PdSiS [Pca21] by r²SCAN → volume per atom 16.4 Å³/atom
Sc6In2N [Fm-3m, no. 225], (111) plane strained biaxially by +3% by HSE12 → average DOS within approximately ±0.2 eV of the Fermi level 0.706 states/eV per atom
alpha-Li3N by r2SCAN+D4 → static dielectric constant κ 9.8; vs measured: static permittivity = 10.5 (in the basal plane, infrared reflectivity)
SrHg2Ga2 [P4/nmm, no. 129] by r²SCAN → ρ_calc 8.781 g/cm^3, average nearest-neighbor distance 2.844 Å, lattice parameter a 4.567 Å, c-axis length 11.39 Å, d_avg (Hg site to first-shell neighbours) 2.739 Å
SbAs3Se6 [P2_1/m, no. 11], uniaxial strain ∥ [100]: -0.8% by HLE17 → calculated Eg^dir 0.989 eV
VMo2 [P-3m1, no. 164] by GW (G0W0@PBEsol) → calculated bandgap 0.00 eV
TiNbNiAl5 [P2] by MS-PBEl → average DOS within approximately ±0.2 eV of the Fermi level 0.666 states/eV per atom
SrAgO2 [P4/mmm, no. 123] by GGA-PBEsol → θD^el 389.4 K
Fr3YLu2S6 [C2/m, no. 12], P = 4 GPa by HSE06 → maximum first-shell bond length around yttrium 2.724 Å, volume strain εV -7.324 %
AlSnO3 [P-31m, no. 162] by SevenNet-0 (machine-learned potential) (remark: without LO-TO splitting) → highest-frequency Γ mode without LO–TO splitting 699 cm-1
LaAg2Sn2 [I4/mmm, no. 139] by SCAN+rVV10 → volume per atom 24.1 Å³/atom
ZrBi2Sb [Cmc2_1, no. 36] by AM05 → E_f -0.28 eV per atom
NiAs-type TiSe [P6_3/mmc, no. 194] by GGA-PBEsol → volume per atom 16.5 Å³/atom; vs measured: volume = 17.06 Å³/atom (diffraction)
Mo4ReS6Te4 [R3m, no. 160], P = 1 GPa by rev-vdW-DF2 → volume per atom 20.0 Å³/atom
CaAu4As2 [R-3m, no. 166] by SOGGA → E_f -0.28 eV per atom
Cd5OS4 [I-4m2, no. 119] by MACE-MPA-0 (machine-learned potential) → lowest zone-center optical phonon frequency (negative if imaginary) 35.38 cm-1
Fe3Pt2PdNi6 [Pmm2], at 5 GPa by r²SCAN → magnetic moment per atom 1.26 Bohr magnetons per atom
MgCdHg2Se4 [Amm2, no. 38] by TPSSh → calculated bandgap 0.91 eV
HgMoIr2 [P4/mmm] by LAK → average DOS within approximately ±0.2 eV of the Fermi level 0.498 states/eV per atom, mean Fermi velocity ⟨vF⟩ 6.630 10⁵ m/s
NiPtO4 [P-3m1, no. 164], -3% strain along the [0001] axis, no transverse cell relaxation by TM (remark: doubtful: the gap is so narrow that the bands may be inverted) → average electron effective mass 1.12 mₑ
CaSiF6 [R-3, no. 148], uniaxial strain ∥ [0001]: -2% by r²SCAN → median optical transition energy E_med 18.28 eV, σ_uniaxial (tensile > 0) -0.764 GPa
MnFeGe [P6_3/mmc, no. 194] by MACE-MPA-0 (machine-learned potential) → volume per atom 12.5 Å³/atom
V5AlC2 [Immm, no. 71] by GGA-PBEsol → θD^el 644.7 K
Zr2Nb4Mo2Si3Ge [C2] by PET-OMAD-S (machine-learned potential) (remark: without LO-TO splitting) → highest-frequency Γ mode without LO–TO splitting 379 cm-1
Sr2PdLi [P4/mmm, no. 123] by PET-MAD-S 1.6 (machine-learned potential) → C44 11.50 GPa, ν_VRH 0.280, polycrystalline longitudinal sound velocity 3.144 km/s, isotropic aggregate VS 1.739 km/s, θD^el 184.9 K
Ni8CuAu3 [P-6m2] by EAM (force field) → volume per atom 12.9 Å³/atom
C2F3N [P2_1/c, no. 14], P = 1.5 GPa by evGW0@PBEsol → calculated bandgap 12.12 eV
UCdO4 [R-3m, no. 166], (0001) plane strained biaxially by +4.5% by PBEsol+D3(BJ) → calculated bandgap 1.97 eV
Pd8Al [I4/mmm, no. 139] by GGA-PBEsol → volume per atom 14.4 Å³/atom
Y3Pd2Mg [P4/mmm, no. 123] by PBEsol+DMFT → maximum dynamically screened moment of a d shell in the paramagnetic state 0.000 Bohr magnetons, instantaneous d-shell moment (maximum over sites) 0.749 Bohr magnetons, ratio of the quasiparticle effective mass to the band mass 1.005
Cr3CoAl4 [P4/mmm, no. 123] by PET-OMat-S (machine-learned potential) → C44 117.7 GPa, ν_VRH 0.246, polycrystalline longitudinal sound velocity 6.666 km/s, isotropic aggregate VS 3.868 km/s, θD^el 539.2 K
ZnRhSi2 [P4/nmm], +1.5% uniaxial strain along [010] by GGA-PBEsol → volume per atom 14.4 Å³/atom